naquite (FeSi), -1% biaxial strain in the (111) plane by MACE-MPA-0 (machine-learned potential) → volume 10.6 Å3/atom
AlB2-type HfB2 in P6/mmm by MS2 → volume 9.8 Å3/atom [experiment: volume = 9.90 Å³/atom (diffraction)]
wurtzite SiGe in P63mc by GFN1-xTB (tight binding) → volume 23.2 Å3/atom
Mg2SnSiO6 in R3 by DFT-PBEsol → volume 10.0 Å3/atom
PtSeS in P3m1 by rev-vdW-DF2 → volume 19.4 Å3/atom
AgCrOF3 in P21 by PBE+U → volume 13.2 Å3/atom
CdMn3Te4 in P-3m1, at 1.5 GPa by PET-OMat-S (machine-learned potential) → volume 23.9 Å3/atom
Zn3Al2Ge3N8 in Cmm2, +1.5% biaxial strain in the (001) plane by DFT-PBEsol → volume 11.4 Å3/atom